First-principles data

Task: estimate the PBEsol result for TiCuO2 (space group No. 166) (+1.5% biaxial strain parallel to (0001)).
Answer: computed E_g 0.00 eV

Q: What does PBE+D3(BJ) give for Li4GeCS6 (space group Cm)?
A: The computed E_g is 1.27 eV.

Task: estimate the HSE06@PBE result for K2S2O4ClF (space group No. 6).
Answer: computed E_g 2.77 eV

As measured, BaTiO3 (Pm-3m) has a band gap of 3.41 eV (thermal gap from high-temperature equilibrium conductivity (above 600 C), conductivity minimum vs PO2).
Q: What does HSE03 give for cubic barium titanium oxide?
A: The computed E_g is 2.96 eV.

Q: What does RPBE give for Ba2TiSnO6 (space group P4/mmm) (+3% uniaxial strain along [110])?
A: The computed E_g is 1.83 eV.

Q: What does HSE06 give for FeAuOTe (space group No. 67)?
A: The computed E_g is 0.00 eV.

Q: What does HSE06@PBE give for GaPSe4 (space group I-4)?
A: The computed E_g is 2.36 eV.

Task: estimate the PBEsol result for TaNbAsP (space group Imm2) (-3% biaxial strain in the (010) plane).
Answer: computed E_g 0.00 eV

Q: What does r2SCAN give for CrB-type HfAl (space group Cmcm)?
A: The computed E_g is 0.00 eV.

Task: estimate the GW (G₀W₀@PBEsol) result for TiGeO4 (space group No. 65) ((100) plane strained biaxially by +2%, remaining dimensions unchanged).
Answer: computed E_g 2.60 eV

Q: What does PBE+U give for PbSc2ZnO6 (space group No. 187) (remark: doubtful: the gap is so narrow that the bands may be crossed or inverted)?
A: The computed E_g is 0.14 eV.

Q: What does mBJ give for Pb6S5Se (space group No. 12) (under an applied pressure of 8 GPa) (remark: doubtful: the k-points may have missed a band edge, or a crossing of bands)?
A: The computed E_g is 0.68 eV.

Task: estimate the GW (G₀W₀@PBE) result for TiHfSrBaO6 (space group No. 47).
Answer: computed E_g 3.97 eV

Task: estimate the HSE06@PBE result for NbTaO5 (space group No. 6) (+2% biaxial strain parallel to (001)).
Answer: computed E_g 3.39 eV

Task: estimate the RPBE result for Cs2AuMnCl6 (space group P-3m1) (at 2 GPa).
Answer: computed E_g 0.00 eV

Task: estimate the PBE0 result for TiC2O6 (space group No. 21).
Answer: computed E_g 5.00 eV

Task: estimate the PBEsol result for thortveitite (scandium disilicate) (space group No. 12).
Answer: computed E_g 4.28 eV

Experiment gives KTa0.5Nb0.5O3 (alloy) a band gap of 3.6 eV.
Task: estimate the GW (G₀W₀@PBE) result for NbTaK2O6 (space group No. 25).
Answer: computed E_g 3.11 eV

Q: What does PW91 give for MoReTe4 (space group P-6m2)?
A: The computed E_g is 0.00 eV.

Measurements on unstrained SiC (6H) find a band gap of 3.0 eV (indirect, approximate).
Task: estimate the GFN1-xTB (tight binding) result for silicon carbide (space group No. 8) (uniaxially strained by +0.8% along [010]).
Answer: computed E_g 0.00 eV

Measurements on PbSe0.5Te0.5 (alloy, Fm-3m) find a band gap of 0.3 eV (300 K, optical gap).
Task: estimate the AM05 result for ordered PbSe0.5Te0.5 (space group No. 166).
Answer: computed E_g 0.37 eV

In experiments on unstrained Sr2GaNbO6 (I4/m), the band gap is 3.8 eV (powder, diffuse reflectance).
Q: What does HSE06@PBE give for Sr2GaNbO6 (space group P4/mmm) (+2.4% shear strain between [100] and [001])?
A: The computed E_g is 2.83 eV.

As measured, unstrained CuAlSe2 (chalcopyrite, I-42d) has a band gap of 2.67 eV.
Q: What does HSE06 give for chalcopyrite copper aluminium diselenide (+1.5% biaxial strain parallel to (001))?
A: The computed E_g is 2.20 eV.

Task: estimate the HSE06 result for ZnHgAsI (space group No. 156) (lattice parameters set to CdZnAsI values).
Answer: computed E_g 0.55 eV

Q: What does PBEsol give for AlBN2 (space group No. 156) (-3% biaxial strain parallel to (0001))?
A: The computed E_g is 3.21 eV.

Q: What does PBE give for ScInO3 (space group No. 161) (lattice parameters set to InGaO3 values)?
A: The computed E_g is 3.46 eV.

Experimentally, MgF2 (P42/mnm) has a band gap of 12.4 eV (reflectance).
Q: What does PBE give for fluorite MgF2 (space group Fm-3m)?
A: The computed E_g is 6.20 eV.

When unstrained CdS (wurtzite, P63mc) is measured, the band gap is 2.5 eV.
Q: What does PBEsol give for greenockite (cadmium(II) sulfide) (uniaxially strained by +2% along [11-20])?
A: The computed E_g is 1.04 eV.

When unstrained SiO2 (amorphous, fused silica) is measured, the band gap is 9.0 eV (298 K).
Task: estimate the PBEsol result for β-quartz silicon dioxide (+1% biaxial strain parallel to (10-10)).
Answer: computed E_g 5.46 eV

Task: estimate the LDA result for TiTaSiGe (space group Pmmm) (+2.25% biaxial strain in the (001) plane).
Answer: computed E_g 0.00 eV

Experiment gives LiBO2 (P21/c) an optical gap of 7.56 eV (vacuum-UV transmission cutoff).
Q: What does HSE06@PBE give for lithium metaborate (space group No. 14)?
A: The computed E_g is 7.45 eV.

Task: estimate the SCAN result for PdPtFe2 (space group No. 123).
Answer: computed E_g 0.00 eV